Calculated properties

Q: What does PET-MAD-S 1.6 (machine-learned potential) give for Al8 N1 P7 [P-4m2] (at 6 GPa)?
A: The mean κ_lat (T = 300 K) is 67.60 W m-1 K-1, the κL (⊥ c, 300 K) is 67.55 W m-1 K-1, the κph ∥ c at 300 K is 67.68 W m-1 K-1 and the κl,avg (300 K, no isotope scattering) is 67.60 W m-1 K-1.

Experimentally, CdSe (P63mc) has a thermal conductivity of 7.2 W/(m K) (polycrystal, 295 K, less the electrons' part, laser flash).
Task: estimate the PET-OMat-S (machine-learned potential) result for zinc blende CdSe.
Answer: mean κ_lat (T = 300 K) 10.35 W m-1 K-1 and κl,avg (300 K, no isotope scattering) 10.66 W m-1 K-1

Q: What does PET-OMAD-S (machine-learned potential) give for indium aluminum antimonide (In3AlSb4) [R3m]?
A: The mean κ_lat (T = 300 K) is 9.008 W m-1 K-1, the κL (⊥ c, 300 K) is 10.00 W m-1 K-1 and the κl,avg (300 K, no isotope scattering) is 9.061 W m-1 K-1.

Q: What does PET-MAD-S 1.6 (machine-learned potential) give for C1 Mg1 N2 [R-3m] (+1% (11-20) biaxial strain)?
A: The mean κ_lat (T = 300 K) is 20.96 W m-1 K-1, the κL (⊥ c, 300 K) is 19.56 W m-1 K-1, the κph ∥ c at 300 K is 23.75 W m-1 K-1 and the κl,avg (300 K, no isotope scattering) is 21.70 W m-1 K-1.

Q: What does r²SCAN give for zinc cadmium telluride (Zn3CdTe4) [P-43m]?
A: The mean κ_lat (T = 300 K) is 8.063 W m-1 K-1 and the κl,avg (300 K, no isotope scattering) is 8.302 W m-1 K-1.

Q: What does PET-OMat-S (machine-learned potential) give for MgCd7O8 [P3m1]?
A: The mean κ_lat (T = 300 K) is 7.843 W m-1 K-1, the κL (⊥ c, 300 K) is 7.126 W m-1 K-1, the κph ∥ c at 300 K is 9.275 W m-1 K-1 and the κl,avg (300 K, no isotope scattering) is 8.095 W m-1 K-1.

Task: estimate the GGA-PBEsol result for aluminum indium antimonide (Al3InSb4) [P-43m].
Answer: mean κ_lat (T = 300 K) 16.63 W m-1 K-1 and κl,avg (300 K, no isotope scattering) 16.77 W m-1 K-1

Measurements on LiTaO3 (R3c) at ambient pressure find a thermal conductivity of 4.4 W/(m K) (298 K) and a thermal conductivity of 4.2 W/(m K) (single crystal). Measurements on LiTaO3 (trigonal, R3c) at ambient pressure find a thermal conductivity of 4.4 W/(m K).
Task: estimate the PET-OMat-S (machine-learned potential) result for ferroelectric LiTaO3 (at 15 GPa).
Answer: mean κ_lat (T = 300 K) 11.63 W m-1 K-1, κL (⊥ c, 300 K) 10.13 W m-1 K-1, κph ∥ c at 300 K 14.62 W m-1 K-1 and κl,avg (300 K, no isotope scattering) 11.66 W m-1 K-1

As measured, ZnS (cubic, F-43m) has a thermal conductivity of 0.27 W/(cm K) (300 K).
Task: estimate the PET-OMat-S (machine-learned potential) result for ZnS [Pmmn].
Answer: mean κ_lat (T = 300 K) 6.770 W m-1 K-1 and κl,avg (300 K, no isotope scattering) 6.913 W m-1 K-1

Task: estimate the PET-MAD-S 1.6 (machine-learned potential) result for CdAl4As4S [R3m] (-0.75% biaxial strain in the (0001) plane).
Answer: mean κ_lat (T = 300 K) 20.42 W m-1 K-1, κL (⊥ c, 300 K) 26.38 W m-1 K-1 and κl,avg (300 K, no isotope scattering) 20.72 W m-1 K-1

Task: estimate the GGA-PBEsol result for As1 Ba2 O6 Sc1 [Fm-3m] (remark: doubtful: two programs disagree under PBEsol).
Answer: mean κ_lat (T = 300 K) 8.496 W m-1 K-1 and κl,avg (300 K, no isotope scattering) 8.536 W m-1 K-1

Task: estimate the PET-MAD-S 1.6+D3(BJ) (machine-learned potential) result for 1T-HfS2 (ε_[1-100] = +3.6%, uniaxial).
Answer: mean κ_lat (T = 300 K) 11.15 W m-1 K-1, κL (⊥ c, 300 K) 15.45 W m-1 K-1, κph ∥ c at 300 K 2.541 W m-1 K-1 and κl,avg (300 K, no isotope scattering) 11.23 W m-1 K-1

Task: estimate the r²SCAN result for GaB2NP2 [P3m1] (remark: doubtful).
Answer: mean κ_lat (T = 300 K) 126.8 W m-1 K-1, κph ∥ c at 300 K 76.19 W m-1 K-1 and κl,avg (300 K, no isotope scattering) 137.9 W m-1 K-1

Q: What does PET-OMat-S (machine-learned potential) give for magnesium oxide (MgO2) [Pa-3]?
A: The mean κ_lat (T = 300 K) is 28.52 W m-1 K-1 and the κl,avg (300 K, no isotope scattering) is 29.77 W m-1 K-1.

As measured, unstrained C1 Si1 (6H, P63mc) has a thermal conductivity of 4.9 W/(cm K) (298 K), a thermal conductivity of 4.9 W/(cm K) (in the basal plane, 298 K) and a thermal conductivity of 273 W/(m K) (single crystal, along c, 300 K, semi-insulating).
Q: What does rev-vdW-DF2 give for C1 Si1 [P-6m2] (ε_[11-20] = +1%, uniaxial) (remark: doubtful: two programs disagree under rev-vdW-DF2)?
A: The mean κ_lat (T = 300 K) is 88.53 W m-1 K-1, the κL (⊥ c, 300 K) is 130.4 W m-1 K-1, the κph ∥ c at 300 K is 4.820 W m-1 K-1 and the κl,avg (300 K, no isotope scattering) is 90.67 W m-1 K-1.

When SrMoO4 (I41/a) is measured, the thermal conductivity is 4.16 W/(m K) (along c, 295 K, quoted from Flournoy and Brixner 1965), the thermal conductivity is 4.2 W/(m K) (in the basal plane, 300 K) and the thermal conductivity is 0.041 W/(cm K), or 4.1 W/(m K) (scheelite, single crystal, along c).
Task: estimate the PET-OMat-S (machine-learned potential) result for scheelite-type SrMoO4.
Answer: mean κ_lat (T = 300 K) 2.712 W m-1 K-1, κL (⊥ c, 300 K) 2.937 W m-1 K-1, κph ∥ c at 300 K 2.264 W m-1 K-1 and κl,avg (300 K, no isotope scattering) 2.760 W m-1 K-1

Task: estimate the PET-OMAD-S+D3(BJ) (machine-learned potential) result for calcium oxide (CaO2) [C2/c].
Answer: mean κ_lat (T = 300 K) 11.31 W m-1 K-1 and κl,avg (300 K, no isotope scattering) 11.43 W m-1 K-1

Q: What does PET-MAD-S 1.6 (machine-learned potential) give for Al2 As1 In2 P3 [R3m]?
A: The mean κ_lat (T = 300 K) is 23.71 W m-1 K-1, the κL (⊥ c, 300 K) is 29.34 W m-1 K-1, the κph ∥ c at 300 K is 12.45 W m-1 K-1 and the κl,avg (300 K, no isotope scattering) is 23.77 W m-1 K-1.

Q: What does PET-MAD-S 1.6 (machine-learned potential) give for half-Heusler LiMgAs?
A: The mean κ_lat (T = 300 K) is 11.82 W m-1 K-1 and the κl,avg (300 K, no isotope scattering) is 12.06 W m-1 K-1.

Q: What does PET-OMAD-S (machine-learned potential) give for Cd1 Mg1 S1 Se1 [P3m1]?
A: The mean κ_lat (T = 300 K) is 7.945 W m-1 K-1, the κL (⊥ c, 300 K) is 8.257 W m-1 K-1, the κph ∥ c at 300 K is 7.320 W m-1 K-1 and the κl,avg (300 K, no isotope scattering) is 8.170 W m-1 K-1.

Task: estimate the PET-OMat-S (machine-learned potential) result for Ge1 Si2 [P-3m1] (at 0.5 GPa).
Answer: mean κ_lat (T = 300 K) 64.48 W m-1 K-1, κL (⊥ c, 300 K) 70.99 W m-1 K-1, κph ∥ c at 300 K 51.48 W m-1 K-1 and κl,avg (300 K, no isotope scattering) 74.20 W m-1 K-1

Q: What does r²SCAN give for copper mercury aluminum telluride (CuHg2AlTe4) [I-4] (remark: doubtful)?
A: The mean κ_lat (T = 300 K) is 1.322 W m-1 K-1, the κph ∥ c at 300 K is 1.312 W m-1 K-1 and the κl,avg (300 K, no isotope scattering) is 1.325 W m-1 K-1.

Task: estimate the GGA-PBEsol result for CaMgSF2 [P4mm] (remark: doubtful: two programs disagree under PBEsol).
Answer: mean κ_lat (T = 300 K) 6.304 W m-1 K-1, κph ∥ c at 300 K 4.655 W m-1 K-1 and κl,avg (300 K, no isotope scattering) 6.343 W m-1 K-1

When AlAs (F-43m) is measured, the thermal conductivity is 98 W/(m K) (300 K). When AlAs (sphalerite, F-43m) is measured, the thermal conductivity is 84 W/(m K) (300 K). When AlAs (zincblende, F-43m) is measured, the thermal conductivity is 0.91 W/(cm K) (300 K).
Q: What does r²SCAN give for wurtzite AlAs?
A: The mean κ_lat (T = 300 K) is 89.76 W m-1 K-1, the κL (⊥ c, 300 K) is 89.75 W m-1 K-1, the κph ∥ c at 300 K is 89.80 W m-1 K-1 and the κl,avg (300 K, no isotope scattering) is 89.76 W m-1 K-1.

Task: estimate the PET-MAD-S 1.6 (machine-learned potential) result for cadmium mercury sulfide (Cd3Hg2S5) [R3m].
Answer: mean κ_lat (T = 300 K) 1.273 W m-1 K-1, κL (⊥ c, 300 K) 1.571 W m-1 K-1, κph ∥ c at 300 K 0.678 W m-1 K-1 and κl,avg (300 K, no isotope scattering) 1.291 W m-1 K-1

Task: estimate the r²SCAN result for magnesium zinc oxide (MgZn4O5) [I4/mmm] (+1.5% (100) biaxial strain).
Answer: mean κ_lat (T = 300 K) 8.508 W m-1 K-1, κL (⊥ c, 300 K) 9.211 W m-1 K-1 and κl,avg (300 K, no isotope scattering) 8.598 W m-1 K-1

Task: estimate the r²SCAN result for magnesium cadmium mercury telluride (MgCdHg3Te5) [R3m] (remark: doubtful).
Answer: mean κ_lat (T = 300 K) 1.145 W m-1 K-1, κL (⊥ c, 300 K) 1.335 W m-1 K-1, κph ∥ c at 300 K 0.765 W m-1 K-1 and κl,avg (300 K, no isotope scattering) 1.151 W m-1 K-1

Task: estimate the PET-OMat-S (machine-learned potential) result for Ge1 S2 [I-42d] (at 2 GPa).
Answer: mean κ_lat (T = 300 K) 4.750 W m-1 K-1, κL (⊥ c, 300 K) 3.784 W m-1 K-1, κph ∥ c at 300 K 6.683 W m-1 K-1 and κl,avg (300 K, no isotope scattering) 4.880 W m-1 K-1

In the lab, unstrained CdS (P63mc) shows a thermal conductivity of 20 W/(m K) (300 K, approximate). In the lab, unstrained CdS (greenockite, P63mc) shows a thermal conductivity of 14 W/(m K) (in the basal plane). In the lab, unstrained CdS (phase not stated) shows a thermal conductivity of 0.2 W/(cm K), or 20 W/(m K) (along c, 300 K, lattice part).
Q: What does PET-OMAD-S (machine-learned potential) give for zinc blende CdS (ε_[001] = -1%, uniaxial)?
A: The mean κ_lat (T = 300 K) is 16.61 W m-1 K-1, the κL (⊥ c, 300 K) is 16.68 W m-1 K-1, the κph ∥ c at 300 K is 16.45 W m-1 K-1 and the κl,avg (300 K, no isotope scattering) is 17.53 W m-1 K-1.

Task: estimate the PET-OMat-S (machine-learned potential) result for Al2 In1 N1 P2 [Imm2] (at 4 GPa).
Answer: mean κ_lat (T = 300 K) 25.65 W m-1 K-1 and κl,avg (300 K, no isotope scattering) 25.73 W m-1 K-1

Q: What does PET-MAD-S 1.6+D3(BJ) (machine-learned potential) give for CuAlS2 [P-4m2] (at 3 GPa)?
A: The mean κ_lat (T = 300 K) is 8.420 W m-1 K-1, the κL (⊥ c, 300 K) is 9.447 W m-1 K-1, the κph ∥ c at 300 K is 6.366 W m-1 K-1 and the κl,avg (300 K, no isotope scattering) is 8.491 W m-1 K-1.

Task: estimate the PET-MAD-S 1.6+D3(BJ) (machine-learned potential) result for magnesium zinc oxide (MgZn3O4) [P-43m] (at 6 GPa).
Answer: mean κ_lat (T = 300 K) 35.19 W m-1 K-1 and κl,avg (300 K, no isotope scattering) 39.10 W m-1 K-1